Simulation summary

ordered W1.5Mo1.5Al [R32] by GGA-PBEsol -> density of states within about 0.2 eV of the Fermi energy 0.442 states/eV per atom, Hill shear modulus 139.5 GPa, Young's modulus E in the Hill approximation 353.7 GPa, c11 431.9 GPa, c12 155.0 GPa, c13 174.8 GPa
MgY3C [Pm-3m] by SCAN -> density of states within about 0.2 eV of the Fermi energy 1.244 states/eV per atom
Mo-Ru-Ni compound MoRu2Ni2 [I4mm] by HSE -> density of states within about 0.2 eV of the Fermi energy 0.801 states/eV per atom, Hill shear modulus 116.8 GPa, Young's modulus E in the Hill approximation 307.9 GPa, c11 440.8 GPa, c12 176.0 GPa, c13 235.6 GPa
D03 Fe3Ga [Fm-3m], at 2 GPa by rMS-RPBEl -> density of states within about 0.2 eV of the Fermi energy 1.044 states/eV per atom, mean magnitude of the group velocity on the Fermi surface 2.615 10⁵ m/s, near-EF spin polarization -57.72 %, maximum site-projected spin moment 2.390 μ_B; vs experiment: Fe3Ga (Fm-3m) at ambient pressure: ordered moment = 2.5 μB (for Fe)
TiNb3B4 (titanium niobium boride) [Cm] by GGA-PBEsol -> density of states within about 0.2 eV of the Fermi energy 0.280 states/eV per atom
Ru-Au-Al compound Ru2AuAl3 [Cmmm] by LDA -> density of states within about 0.2 eV of the Fermi energy 0.207 states/eV per atom
In2Cu2Co2TiZr [P-4m2] by LDA -> density of states within about 0.2 eV of the Fermi energy 0.934 states/eV per atom
Zr-Rh-Pd-Cu compound ZrRhPdCu [Pmmm] by r²SCAN -> density of states within about 0.2 eV of the Fermi energy 0.206 states/eV per atom, mean magnitude of the group velocity on the Fermi surface 4.038 10⁵ m/s
In3NAsSb [P3m1], +0.5% [1-100] uniaxial strain by HSE -> density of states within about 0.2 eV of the Fermi energy 0.141 states/eV per atom
W-Al compound WAl [Pmma] by r²SCAN -> density of states within about 0.2 eV of the Fermi energy 0.442 states/eV per atom, mean magnitude of the group velocity on the Fermi surface 6.051 10⁵ m/s, direction-averaged Drude plasma frequency 6.075 eV, direction-averaged ρλ 9.643 10⁻¹⁶ Ω m²
Cu-Al compound Cu3Al2 [I4/mmm], keeping the Pd3Al2 lattice by GGA-PBEsol -> density of states within about 0.2 eV of the Fermi energy 0.223 states/eV per atom, direction-averaged Drude plasma frequency 7.122 eV, intraband plasma frequency ωp (E ∥ ab) 7.120 eV, c-axis Drude plasma frequency 7.128 eV, direction-averaged ρλ 11.38 10⁻¹⁶ Ω m², ab-plane ρ × λ 11.17 10⁻¹⁶ Ω m²
full-Heusler SnPd2Hf, (001) in-plane biaxial strain of +0.8% by r2SCAN+D3(BJ)+SOC -> density of states within about 0.2 eV of the Fermi energy 0.372 states/eV per atom, mean magnitude of the group velocity on the Fermi surface 5.517 10⁵ m/s, energy relative to the unstrained structure -0.289 meV per atom, mean in-plane stress (negative in compression) -0.233 GPa
rock-salt ZnSe by LDA (VWN) -> density of states within about 0.2 eV of the Fermi energy 0.380 states/eV per atom, mean magnitude of the group velocity on the Fermi surface 4.879 10⁵ m/s
La3Bi2Se (lanthanum bismuth selenide) [Immm], keeping the La3Bi2Te lattice by GGA-PBEsol -> density of states within about 0.2 eV of the Fermi energy 0.408 states/eV per atom
Sc2RuPd [P4/mmm], on the lattice of Sc2RuNi by GGA-PBEsol -> density of states within about 0.2 eV of the Fermi energy 0.312 states/eV per atom, direction-averaged Drude plasma frequency 4.318 eV, intraband plasma frequency ωp (E ∥ ab) 3.894 eV, c-axis Drude plasma frequency 5.061 eV, direction-averaged ρλ 18.06 10⁻¹⁶ Ω m², ab-plane ρ × λ 20.97 10⁻¹⁶ Ω m²
Al-Ti-Zn-Ga compound AlTiZnGa [Pmmm] by AM05 -> density of states within about 0.2 eV of the Fermi energy 0.291 states/eV per atom, mean magnitude of the group velocity on the Fermi surface 6.542 10⁵ m/s
TlWOBr4 [C2/m], (100) in-plane biaxial strain of +0.8% by v2-sregTM -> density of states within about 0.2 eV of the Fermi energy 0.890 states/eV per atom
HgIn4SeTe2 [P2/m] by HSEsol (remark: doubtful: differences from other cells or methods may come from unequal k-meshes, smearings or other settings) -> density of states within about 0.2 eV of the Fermi energy 0.328 states/eV per atom
Ta-Rh-Co compound TaRhCo [P6_3/mmc], (0001) in-plane biaxial strain of +1.5% by GGA-PBEsol -> density of states within about 0.2 eV of the Fermi energy 0.959 states/eV per atom, energy relative to the unstrained structure 10.69 meV per atom, mean in-plane stress (negative in compression) 8.181 GPa
Ir-Rh-Al compound Ir2RhAl3 [Cmmm], +2% biaxial strain in (001), no Poisson relaxation by LDA -> density of states within about 0.2 eV of the Fermi energy 0.381 states/eV per atom
hcp Ru, +2% [1-100] uniaxial strain by MS2 -> density of states within about 0.2 eV of the Fermi energy 0.798 states/eV per atom, mean magnitude of the group velocity on the Fermi surface 6.462 10⁵ m/s
Ta-Co-Ni-Cu compound TaCoNiCu [Pmmm] by LDA -> density of states within about 0.2 eV of the Fermi energy 1.351 states/eV per atom, mean magnitude of the group velocity on the Fermi surface 1.860 10⁵ m/s
Ti4O2PSe [P-6m2] by TPSS -> density of states within about 0.2 eV of the Fermi energy 0.644 states/eV per atom
Sr2Co2GaGe [P4mm], on the lattice of Sr2Ir2GaGe by r²SCAN -> density of states within about 0.2 eV of the Fermi energy 0.665 states/eV per atom, near-EF spin polarization 7.54 %, maximum site-projected spin moment 0.805 μ_B
BaSi2 [P6/mmm], -0.5% uniaxial strain along [11-20] by revTPSS -> density of states within about 0.2 eV of the Fermi energy 0.570 states/eV per atom, mean magnitude of the group velocity on the Fermi surface 5.665 10⁵ m/s, energy relative to the unstrained structure 0.071 meV per atom, longitudinal stress in uniaxial tension (+) or compression (−) -0.211 GPa
Cr2MoVN4 (chromium molybdenum vanadium nitride) [P3m1], (0001) in-plane biaxial strain of +2.4% by r²SCAN -> density of states within about 0.2 eV of the Fermi energy 0.551 states/eV per atom, energy relative to the unstrained structure 21.18 meV per atom, mean in-plane stress (negative in compression) 15.63 GPa
L12 InPt3 by HSE -> density of states within about 0.2 eV of the Fermi energy 0.578 states/eV per atom, mean magnitude of the group velocity on the Fermi surface 4.975 10⁵ m/s
CdZn2WAs4 (cadmium zinc tungsten arsenide) [I-42m], keeping the MgZn2WAs4 lattice by rev-vdW-DF2 -> density of states within about 0.2 eV of the Fermi energy 0.206 states/eV per atom
Fe-Pt compound FePt [P4/nmm] by MS-PBEl (remark: doubtful: it relaxed to a cell whose proportions differ from the given one's by over 8%) -> density of states within about 0.2 eV of the Fermi energy 0.714 states/eV per atom, mean magnitude of the group velocity on the Fermi surface 3.879 10⁵ m/s, near-EF spin polarization -57.26 %, maximum site-projected spin moment 2.978 μ_B; vs experiment: FePt (CuAuI type, P4/mmm): ordered moment = 2.8 μB (for Fe, 300 K, ordered, moment parallel to c, neutron diffraction)
IrNiRu2Sr2As4 [C222], -3.6% biaxial strain in (010), no Poisson relaxation by rev-vdW-DF2 -> density of states within about 0.2 eV of the Fermi energy 0.497 states/eV per atom, energy relative to the unstrained structure 38.11 meV per atom, mean in-plane stress (negative in compression) -9.578 GPa
Ag2ZnGeSeTe3 [Cm] by AM05 -> density of states within about 0.2 eV of the Fermi energy 0.116 states/eV per atom
ScGe2GaSe5 [P3m1] by r²SCAN -> density of states within about 0.2 eV of the Fermi energy 0.318 states/eV per atom